DFT results

We ran MACE-MPA-0 (machine-learned potential) on CeCu2Ge2 in I4/mmm and found that its volume is 17.7 Å³/atom. We ran MACE-MPA-0 (machine-learned potential) on Y2BiO2 in I4/mmm and found that its volume is 20.5 Å³/atom. We ran DFT-PBEsol on Zn2AsBr in P2 and found that its volume is 22.5 Å³/atom. We ran DFT-PBEsol on In3P2As in Cm and found that its volume is 26.1 Å³/atom. We ran Tersoff (force field) on diamond-cubic germanium and found that its volume is 22.6 Å³/atom. When it is measured, the volume is 22.64 Å³/atom (298 K, diffraction). We ran DFT-PBE on Pb2SSe in Pmmn and found that its volume is 28.5 Å³/atom. We ran MACE-MPA-0 (machine-learned potential) on LaNiSi2 in Cmcm and found that its volume is 18.1 Å³/atom. We ran rSCAN on zinc-blende MgSe in F-43m and found that its volume is 26.1 Å³/atom. We ran PET-OMat-S (machine-learned potential) on orthorhombic cesium lead bromide and found that its volume is 40.5 Å³/atom. Experimentally, it has a volume of 39.66 Å³/atom (293 K, diffraction). We ran SevenNet-l3i5 (machine-learned potential) on Hf2TiVO8 in P-1 and found that its volume is 11.6 Å³/atom. When Na3Li2ReO6 in C2 is calculated with SevenNet-0 (machine-learned potential), the volume is 11.2 Å³/atom. When Na3SbSeS3 in R3m is calculated with PET-OMat-S (machine-learned potential), the volume is 24.8 Å³/atom. When WNbV2O8 in Pmmm is calculated with DFT-PBE, the volume is 11.1 Å³/atom. We ran PET-OMAD-S (machine-learned potential) on Hf2ZrTa3N6 in P-62m and found that its volume is 10.9 Å³/atom. We ran DFT-PBEsol on ZrVTe8 in P422 and found that its volume is 28.3 Å³/atom. We ran DFT-r2SCAN on CdZnPbO4 in Pmma and found that its volume is 13.5 Å³/atom.